Computed values

Within r2SCAN, WZ InAs is found to have a volume of 28.5 Å³ per atom. Experiment gives InAs (F-43m) a volume of 27.79 Å³/atom (diffraction). MgZn2Se2Te (Cmc21) was studied in PBEsol, where its volume equals 25.5 Å³ per atom. Within r2SCAN, YV2Al4 (I4/mmm) is found to have a volume of 16.7 Å³ per atom. Within r2SCAN, Mn10FeOs intermetallic (P1) is found to have a volume of 10.7 Å³ per atom.